formula; space group; case; method; result; measured
WP2; C2/m; -3% biaxial strain in the (100) plane; r²SCAN; theoretical energy gap 0.0 eV; unstrained WP2 (Cmc21): band gap 0 eV (a metal, no gap)
triclinic ordered GaSe1.75S0.25; P1, no. 1; -; PET-OMAD-S (machine-learned potential); "G_VRH 18.31 GPa; Young's modulus (Voigt–Reuss–Hill average) 44.21 GPa; highest Γ-point phonon frequency of the simulation cell 370.1 cm⁻¹; alloy formation enthalpy from the P1 parent compounds GaSe2 and GaS2 -0.218 meV/atom; Poisson's ratio ν_H in the Hill approximation 0.207; longitudinal acoustic velocity (polycrystalline average) 3.151 km/s"; -